- Cu2BiSbS4 (P21/m): SevenNet-0+D3(BJ) (machine-learned potential) volume 20.5 Å³/atom
- FePt2Ni9 (P4/mmm), +1% [001] uniaxial strain: GGA-PBE volume 11.9 Å³/atom
- Ge2S2TeSe, sheet, +1.6% biaxial strain in its plane: revPBE density of states within about 0.2 eV of the Fermi level 0.297 states/eV per atom
- BaPbZr2O6 (Amm2), +4.5% biaxial strain parallel to (001), zero out-of-plane strain: GGA-PBEsol electron effective mass 0.88 m_e
- perovskite CsCdF3: GGA-PBEsol lattice constant a 4.457 Å, density 5.669 g/cm³, mean distance to the nearest neighbour 2.413 Å, shortest distance from Cs to its first shell of neighbours 3.152 Å, longest distance from Cs to its first shell of neighbours 3.152 Å [observed: a = 4.467 Å (cubic perovskite, 300 K, synchrotron powder x-ray diffraction), density = 5.639 g/cm³ (perovskite (cubic), 298 K, X-ray)]
- MgZn3O4 (Pm), +0.75% shear strain between [001] and [100]: rigid-ion Morse (force field) energy relative to the unstrained cell 0.086 meV/atom, shear stress 0.315 GPa
- Ni11Ge2Se4 (P4mm), +2.4% biaxial strain parallel to (001), zero out-of-plane strain: rev-vdW-DF2 density of states within about 0.4 eV of the Fermi level 0.734 states/eV per atom, energy relative to the unstrained cell 9.825 meV/atom, mean in-plane stress, positive in tension 4.170 GPa
- SnGeS4 (I-4): GGA-PBEsol hole mass (harmonic mean over directions) 0.549 m_e
- Mg3ZnO4 (Pm-3m), under +1.5% shear between [001] and [110]: r²SCAN static dielectric constant 12.3
- TaW3S7Te (Cm): SevenNet-l3i5 (machine-learned potential) (remark: doubtful: it includes the strain energy of another functional's geometry) formation energy -0.75 eV/atom
- In3GaBi4 (Pmm2), biaxially strained by -1.2% in the (100) plane: GGA-PBEsol volume 28.1 Å³/atom
- GaAlP2 (P3m1), +3% [0001] uniaxial strain: LDA volume 20.3 Å³/atom